{"compound": "C6H4F8N2O6", "space_group": "P-1", "system": "at 1 GPa", "method": "rVV10", "volume [Å³ per atom]": 9.9, "expt.": "C6H4F8N2O6 (P-1) at ambient pressure: volume = 11.69 Å³/atom (293 K, diffraction)"}